Simulation summary

According to DFT-r2SCAN, hexagonal Ba<sub>7</sub>H<sub>12</sub>F<sub>2</sub> (P-6, hexagonal) has a formation enthalpy of -1.09 eV per atom.
At the DFT-r2SCAN level, orthorhombic MnB<sub>13</sub>C (Ima2, orthorhombic) shows a magnetic moment of 0.00 Bohr magnetons per atom.
At the DFT-r2SCAN level, the (0001) surface of rhombohedral cobalt aluminum oxide Co<sub>3</sub>AlO<sub>6</sub> (R3, rhombohedral) (non-spin-polarized) (remark: may be polar) shows a surface energy γ of 2.28 J/m^2.
According to r2SCAN+rVV10, the (221) surface of orthorhombic lithium aluminum phosphide Li<sub>3</sub>AlP<sub>2</sub> (Cmce, orthorhombic) has a surface energy γ of 0.69 J/m^2.
According to r2SCAN+rVV10, trigonal magnesium manganese nitride Mg<sub>2</sub>MnN<sub>2</sub> (P-3m1, trigonal) (remark: the magnetic order is undecided) has a highest magnetic moment on any atom of 3.51 Bohr magnetons and a saturation magnetization of 0.00 T.
At the DFT-r2SCAN level, the (101) surface of Ni2Si (Pnma) (no spin) shows a surface energy γ of 2.04 J/m^2.
At the r2SCAN+rVV10 level, rhombohedral manganese tin telluride MnSnTe<sub>2</sub> (R-3m, rhombohedral) shows an energy relative to the most stable decomposition products of 54 meV atom⁻¹ and a total DOS at the Fermi energy of 0.04 per eV per atom.
At the DFT-r2SCAN level, orthorhombic calcium magnesium titanium oxide CaMgTiO<sub>4</sub> (Pnma, orthorhombic) shows a bulk modulus B of 103 GPa.
At the DFT-r2SCAN level, tetragonal intermetallic Fe<sub>4</sub>Ni<sub>5</sub>Al<sub>10</sub> (P4/m, tetragonal) shows a shear modulus of 92 GPa and a Young's modulus of 224 GPa.
At the DFT-r2SCAN level, trigonal Hf<sub>10</sub>Ge<sub>6</sub>N (P-31m, trigonal) (non-spin-polarized) shows a formation enthalpy of -0.93 eV per atom.
According to DFT-r2SCAN, orthorhombic lanthanum aluminum phosphide LaAlP<sub>2</sub> (Pnma, orthorhombic) has a volume per atom of 22.8 Å3/atom.
At the the study of a defect in HSE06 (with r2SCAN+rVV10's lattice and size correction) level, V<sub>S</sub> in triclinic Sb<sub>2</sub>As<sub>2</sub>OSe<sub>2</sub>S<sub>3</sub> (P-1, triclinic) shows a donor ionisation energy E<sub>C</sub> − E<sub>D</sub> calculated with HSE06 of 1.78 eV and a HSE06 energy separation between the deepest anion vacancy level and the nearer band edge of 0.74 eV.
At the r2SCAN+U ΔSCF, scaled to measurement level, hexagonal Ba<sub>2</sub>Ge<sub>5</sub>Si<sub>3</sub>O<sub>18</sub> (P-6, hexagonal) shows an estimated lowest 4f→5d absorption energy of Ce³⁺ of 3.63 eV.
At the the study of a defect (r2SCAN, along one configuration coordinate) level, As<sub>Se</sub> in hexagonal Pb<sub>3</sub>LiSiSe<sub>4</sub>I<sub>3</sub> (P6<sub>3</sub>, hexagonal) shows a Huang–Rhys parameter S of the defect center of 20.3.
At the r2SCAN+rVV10 level, NaLiLa6Co4Zn2B4 (P4mm) shows a D<sub>calc</sub> of 5.66 g/cm^3, an energy relative to the most stable decomposition products of 33 meV atom⁻¹, a cohesive energy of 4.55 eV per atom and a total DOS at the Fermi energy of 0.67 per eV per atom.
At the DFT-r2SCAN level, trigonal In<sub>4</sub>Mo<sub>6</sub>Mg<sub>2</sub>Sc<sub>3</sub>C<sub>6</sub> (P-3c1, trigonal) shows a volume per atom of 15.3 Å3/atom.
At the DFT-r2SCAN level, trigonal intermetallic MgHfTi<sub>2</sub> (P-3m1, trigonal) shows a formation enthalpy of 0.07 eV per atom.
According to DFT-HSE06, tetragonal rhodium tantalum oxide RhTaO<sub>4</sub> (I4<sub>1</sub>md, tetragonal) has a volume per atom of 11.1 Å3/atom.
According to the study of adsorption in the RPA (on RPBE's orbitals and structures), the (10-10) surface of hexagonal Mo<sub>2</sub>Nb<sub>3</sub>Si<sub>3</sub>C (P6<sub>3</sub>/mcm, hexagonal) (sites: 2) has a RPA energy of atop CO relative to its most stable non-atop site of -0.22 eV.
At the r2SCAN+rVV10 level, trigonal titanium sulfide Ti<sub>15</sub>S<sub>28</sub> (P-3, trigonal) shows a sliding barrier ΔE<sub>slide</sub> of 3.16 meV/Å² and an energy barrier for interlayer sliding at the more resistant gap if two exist of 3.16 meV/Å².
According to DFT-r2SCAN, orthorhombic thorium osmium iridium silicide Th<sub>3</sub>Os<sub>2</sub>Ir<sub>2</sub>Si<sub>4</sub> (Immm, orthorhombic) has a magnetic moment of 0.00 Bohr magnetons per atom.
At the G₀W₀@r2SCAN level, double perovskite tricalcium tungstate shows a calculated G₀W₀ quasiparticle band gap of 5.31 eV. Experiment gives it a band gap of 3.6 eV (powder, diffuse reflectance).
At the DFT-r2SCAN level, trigonal Al<sub>3</sub>Ir<sub>3</sub>Os<sub>3</sub>ZrHf<sub>2</sub> (P3m1, trigonal) shows a D<sub>calc</sub> of 15.00 g/cm^3, an energy relative to the most stable decomposition products of 14 meV atom⁻¹ and a cohesive energy of 7.12 eV per atom.
According to r2SCAN+rVV10, wurtzite beryllium sulphide (P6<sub>3</sub>mc, hexagonal) has a calculated E<sub>gap</sub> of 4.01 eV. As measured, BeS (F-43m) has a band gap of 5.5 eV.
At the r2SCAN+rVV10 level, rhombohedral cesium scandium sulfide Cs<sub>7</sub>Sc<sub>15</sub>S<sub>18</sub> (R-3, rhombohedral) (remark: the magnetic order is undecided) shows a highest magnetic moment on any atom of 0.03 Bohr magnetons and a saturation magnetization of 0.01 T.
At the r2SCAN+rVV10 level, monoclinic cesium tin telluride CsSnTe<sub>2</sub> (C2/m, monoclinic) shows an energy relative to the most stable decomposition products of 30 meV atom⁻¹.
According to HSEsol, triclinic Sn<sub>7</sub>Cs<sub>24</sub>Sb<sub>2</sub>Te<sub>23</sub> (P1, triclinic) (non-spin-polarized) has a formation enthalpy of -0.94 eV per atom.
According to r2SCAN+rVV10, hexagonal intermetallic AcAu<sub>2</sub> (P6/mmm, hexagonal) has a formation enthalpy of -0.89 eV per atom.
At the DFT-r2SCAN level, hexagonal Rh<sub>2</sub>Te<sub>3</sub>O<sub>9</sub> (P6<sub>3</sub>/m, hexagonal) shows a shear modulus of 16 GPa and a Young's modulus of 43 GPa.
According to DFT-r2SCAN, the (210) surface of tetragonal intermetallic Nb<sub>5</sub>Pd<sub>4</sub>Au<sub>6</sub> (P4<sub>2</sub>/n, tetragonal) has a surface energy γ of 1.59 J/m^2.
According to DFT-r2SCAN, the (211) surface of tetragonal zirconium phosphide Zr<sub>3</sub>P (P4<sub>2</sub>/n, tetragonal) has a workfunction of 3.79 eV.
At the r2SCAN+rVV10 level, Sr4AcAsSe4 (P21/m) shows a calculated E<sub>gap</sub> of 1.14 eV.